DFT results

GaScO3 in R3c, rhombohedral; DFT-PBEsol; volume: 10.6 Å³ per atom
ordered In0.75Al0.25Sb in Pmm2, orthorhombic, (100) plane strained biaxially by -1.5%; DFT-PBEsol; volume: 32.2 Å³ per atom
PbSn2Y in P4/mmm, tetragonal; PET-OMat-S (machine-learned potential); volume: 27.3 Å³ per atom
hcp Cr in P63/mmc; RPBE; volume: 12.1 Å³ per atom; vs observed: Cr (Im-3m): volume = 11.99 Å³/atom (diffraction)
AgCu5Cl6 in P3m1, +1.5% uniaxial strain along [11-20]; PET-OMat-S+D3(BJ) (machine-learned potential); volume: 19.7 Å³ per atom
Ga2SeTe2 in R-3m; rev-vdW-DF2; volume: 25.0 Å³ per atom
HgZnTe2 in P3m1; SCAN; volume: 31.0 Å³ per atom
MgSn5O6 in P4mm, -1.2% biaxial strain in the (001) plane; PBE+D3(BJ); volume: 17.1 Å³ per atom